{"compound": "Cs₃Cl₂Br", "space_group": "Immm", "method": "r2SCAN", "remark": "doubtful", "direction-averaged hole mass mh (harmonic mean) [m0]": 1.644}
{"compound": "rocksalt CuO", "method": "TPSS", "calculated band gap [eV]": 0.00}
{"compound": "NiHoB₄", "space_group": "I4/mmm", "method": "PBE", "cell volume per atom [Å³ per atom]": 10.0}
{"compound": "Ag2CuIn", "space_group": "P3m1", "system": "+0.75% biaxial strain in the (0001) plane", "method": "PBEsol", "lattice parameter a [Å]": 2.998, "cell length c [Å]": 17.54, "theoretical density [g cm⁻³]": 9.589, "average nearest-neighbor distance [Å]": 2.726, "shortest center-to-vertex distance in the Cu coordination polyhedron [Å]": 2.469, "d_max from Cu to its first coordination shell [Å]": 2.998}
{"compound": "GeSe2", "system": "sheet", "method": "CHGNet 0.3.0 (machine-learned potential)", "remark": "without LO-TO splitting", "maximum zone-center phonon frequency (no LO-TO splitting) [cm^-1]": 186}
{"compound": "α-Co", "space_group": "P6₃/mmc", "system": "(0001) plane strained biaxially by +1%", "method": "MACE-MPA-0 (machine-learned potential)", "cell volume per atom [Å³ per atom]": 11.0, "experiment": "unstrained Co (P63/mmc): volume 11.08 Å³/atom (diffraction)"}
{"compound": "AlScIn₂O₄", "space_group": "P-3m1", "method": "SevenNet-0 (machine-learned potential)", "bulk elastic modulus [GPa]": 96}
{"compound": "CaMgO₂", "space_group": "R-3m", "system": "(11-20) plane strained biaxially by +2%", "method": "PBEsol", "cell volume per atom [Å³ per atom]": 11.8}